Calculated properties

compound  symmetry  system  functional  remark  result  measured
SrFe2As2  I4/mmm  (101) surface, 3.8 Å film  PBE  doubtful  surface energy σ 1.0 J/m²  -
rhombohedral CaHfO$_2$F$_2$  R3m  neutral vacancy on the F sublattice ($\mathrm{V_{F}}$) (7-fold site), 24-atom supercell  PBEsol  doubtful  total spin moment per cell 0.123 Bohr magnetons; largest local magnetic moment (spin contribution) 0.019 Bohr magnetons  -
A15 triniobium aluminide  -  substitutional W on the Nb site ($\mathrm{W_{Nb}}$), site fraction 1/24  LAK  -  N(E) within ~0.4 eV of E$_F$ 1.121 states/eV per atom  -
monoclinic Bi$_3$SbSeTe$_5$  Cm  nanosheet, number of layers: 1  r2SCAN+D3(BJ)  -  CBM effective mass 0.12 mₑ  -
SnGe2Se3  Cm  (010) surface, 8.0 Å film  PBEsol  -  EA 4.0 eV  -
TiAl4  -  (100) film, about 11 Å thick ({210} on the underlying cubic axes)  AM05  -  N(E) within ~0.2 eV of E$_F$ 0.554 states/eV per atom  -
monoclinic ZrSnSe$_4$  P2/m  nanosheet, 2-layer stack  LDA  -  calculated E$_g$ 0.0 eV  -
Fe2CoNi  P4/mmm  Mn substituting for Fe (next to 8 Co and 4 Fe), 16.7% Mn  PBEsol  -  lattice parameter a 2.455 Å; unit-cell parameter c 21.00 Å; average of the 12 shortest interatomic distances from the doping site 2.419 Å; volume change per atom -2.176 %  -
cubic LiIn  Pm-3m  -  PBEsol  -  V/N 19 A^3/atom  LiIn (Fd-3m): volume = 19.53 Å³/atom (diffraction)
rhombohedral Al$_5$PAs$_3$Sb  R3m  (11-20)-oriented surface, slab thickness = 6.1 Å  PBE  -  average nearest-neighbor distance 2.457 Å; extent of the slab's atomic coordinates along the surface normal 5.034 Å; minimum interatomic distance 2.333 Å  -
BiInSe$_3$  -  nanosheet  PBE  -  E$_{vac}$ − E$_{VBM}$ 5.8 eV  -
tetragonal hafnium titanate  I4$_1$/a  -  PBE  -  static k value 29  HfTiO4 (phase not stated): static permittivity = 34.6 (ceramic, furnace-cooled (low) form)
MoGeSi  I4mm  -  PBEsol  -  N(E) within ~0.2 eV of E$_F$ 0.138 states/eV per atom  -
trigonal W$_3$Mo$_5$N$_8$  P3m1  substitutional O on the N site ($\mathrm{O_{N}}$) (site 5 of 8), 12.5% O doping  r²SCAN  -  N(E) within ~0.4 eV of E$_F$ 0.434 states/eV per atom  -
Hf5Al2C3  R-3m  Ta substituting for Hf (site 1 of 3), 20% Ta  r2SCAN+rVV10  -  N(E) within ~0.4 eV of E$_F$ 0.291 states/eV per atom  -
trigonal Hf$_2$TiCN$_2$  P3m1  neutral vacancy on the N sublattice ($\mathrm{V_{N}}$) (site 4 of 4), supercell size: 36 atoms, reference: pure elements  PET-OMat-S (machine-learned potential)  -  E$_f$ 3.6 eV  -